formula  space group  case  method  remark  calculated energy band gap [eV]  expt.
Cs2ClBr  R-3m  -  HSE06@PBE  -  5.77  -
Hf2Si2SO7  Cm  under +3.6% shear between [100] and [010]  DFT (PBEsol)  -  3.35  -
cubic SrTiO3  Pm-3m  -  PBEsol0  -  3.94  band gap = 3.1 eV (cubic perovskite)
BiSb3Te6  -  2D sheet  DFT-LDA  -  0.69  -
monoclinic TaTe2  C2/m  (001) plane strained biaxially by +0.8%  PBE+D3(BJ)  -  0.00  unstrained TaTe2 (C2/m): band gap = 0 eV (metallic, no gap)
AlN  Fm-3m  (110) plane strained biaxially by -3%  HSE06 hybrid DFT  -  5.42  unstrained AlN (wurtzite, P63mc): band gap = 6.2 eV (300 K, direct)
PbCl2-type ThO2  -  -  HSEsol  -  4.96  ThO2 (Fm-3m): band gap = 5.5 eV (approximate)
rocksalt MgO  -  -  DFT (PBEsol)  -  4.62  band gap = 7.8 eV (direct)
cubic perovskite TaNaO3  -  -  DFT (PBE)  -  2.32  TaNaO3 (orthorhombic perovskite, Pnma): band gap = 4.0 eV
Ga3Cd3K2  R3m  -  r2SCAN meta-GGA  -  0.00  -
AgRbCsAsCl6  F-43m  -  DFT-LDA  -  1.06  -
Sc2V2GeSi  P4mm  -1% uniaxial strain along [100]  DFT-LDA  -  0.00  -
BaSb2O6  P-31m  -  GW (G0W0 from PBE)  -  4.74  -
ZrHfO4  C2/m  -  HSE06@PBE  -  6.03  -
Ni2CoMn  Pmmm  +1.5% [010] uniaxial strain, lateral dimensions fixed  BLYP  -  0.00  -
ilmenite-type MnNiO3  R-3  -  HSE06 hybrid DFT  not the ground state  2.52  MnNiO3 (rhombohedral, R-3): band gap = 2.2 eV (nanostructure, UV-visible absorption)